Hf2CoSn (space group P21/m) by r2SCAN => mean atomic volume 19 A^3/atom
tetragonal Ti₂Rh₈ZnIn₃Ga₂ (space group I4/mmm, tetragonal) by PET-MAD-S 1.6 (machine-learned potential) => mean atomic volume 15 A^3/atom
monoclinic CuAgCl₈ (space group C2, monoclinic) by vdW-DF-cx => mean atomic volume 28 A^3/atom
hexagonal K₂HfH₆ (space group P6̄2m, hexagonal) by HSE06 => mean atomic volume 13 A^3/atom
rhombohedral Ti₂ZrMoC₄ (space group R3m, rhombohedral) by r²SCAN+D3(BJ) => mean atomic volume 11 A^3/atom
Pt8Ni (space group I4/mmm) by PET-OMat-S (machine-learned potential) => mean atomic volume 15 A^3/atom
hexagonal LaBr3 (space group P63/m) by PBEsol => mean atomic volume 30 A^3/atom [experimental value: volume 30.98 Å³/atom (diffraction)]
monoclinic La₂Y₃GaSe₄ (space group Cm, monoclinic) by PET-OMAD-S (machine-learned potential) => mean atomic volume 25 A^3/atom
chalcopyrite cadmium germanium phosphide (space group I4̄2d, tetragonal) by MS2 => mean atomic volume 23 A^3/atom [experimental value: volume 22.15 Å³/atom (diffraction)]
tetragonal Fr₂SnI₄ (space group I4/mmm, tetragonal) by HSE06 => mean atomic volume 55 A^3/atom
monoclinic Al₂S₂Te (space group C2/m, monoclinic) by r²SCAN+D3(BJ) => mean atomic volume 24 A^3/atom
monoclinic ordered CaTlSBr₀.₅Cl₀.₅ (space group Pm, monoclinic) by r²SCAN+rVV10 => mean atomic volume 28 A^3/atom
HfNbCoSi2 (space group C2/m) by HSE06 => mean atomic volume 15 A^3/atom
tetragonal Ta₄Ru₃Al (space group P4/mmm, tetragonal) by r2SCAN => mean atomic volume 16 A^3/atom
orthorhombic Sc₂SbSe (space group Pnma, orthorhombic) by r2SCAN => mean atomic volume 23 A^3/atom
monoclinic Sc₄AsTe₂Se₂ (space group C2/m, monoclinic) by r2SCAN => mean atomic volume 25 A^3/atom
monoclinic Sn₃Bi₆SbAs₂ (space group C2/m, monoclinic) by optPBE-vdW => mean atomic volume 31 A^3/atom
Ca2Ag (space group P-62m) by PBEsol => mean atomic volume 29 A^3/atom
rhombohedral AgTlO₂ (space group R3̄m, rhombohedral) by r²SCAN+D4 => mean atomic volume 16 A^3/atom
NaCl-type plutonium monobismuthide by PET-OMat-S (machine-learned potential) (remark: not the ground state) => mean atomic volume 33 A^3/atom
monoclinic WMo₂Se₃Te₃ (space group Cm, monoclinic) by PET-OMat-S+D3(BJ) (machine-learned potential) => mean atomic volume 22 A^3/atom
tetragonal ordered Mg₀.₅Zn₀.₅S₀.₇₅Se₀.₂₅ (space group P4/mmm, tetragonal) by rMS-RPBEl => mean atomic volume 18 A^3/atom
trigonal Ba₃AsPS₈ (space group P3m1, trigonal) by PET-OMAD-S (machine-learned potential) => mean atomic volume 25 A^3/atom
RhSn2 (space group Fm-3m) by MACE-MPA-0 (machine-learned potential) => mean atomic volume 22 A^3/atom [experimental value: RhSn2 (I4/mcm): volume 19.25 Å³/atom (diffraction)]
monoclinic YMo₂W₂Cu₃O₁₂ (space group C2/m, monoclinic) by HSE06 => mean atomic volume 11 A^3/atom
orthorhombic MgP₂ (space group Pna2₁, orthorhombic) by MACE-MPA-0 (machine-learned potential) => mean atomic volume 23 A^3/atom
monoclinic Pb₄SnSe₅ (space group C2/m, monoclinic) by PET-MAD-S 1.6 (machine-learned potential) => mean atomic volume 29 A^3/atom
orthorhombic Cu₂HgGeSe₂Te₂ (space group Fmm2, orthorhombic) by PBEsol => mean atomic volume 25 A^3/atom
orthorhombic Ti₃Ni₄Si₄ (space group Immm, orthorhombic) by r2SCAN => mean atomic volume 13 A^3/atom
trigonal CaPdSeO₆ (space group P312, trigonal) by HSE06 => mean atomic volume 12 A^3/atom
trigonal InAuSb₂ (space group P3m1, trigonal) by PBEsol => mean atomic volume 31 A^3/atom
hexagonal Hf₂PdP₂ (space group P6₃/mmc, hexagonal) by PBEsol => mean atomic volume 17 A^3/atom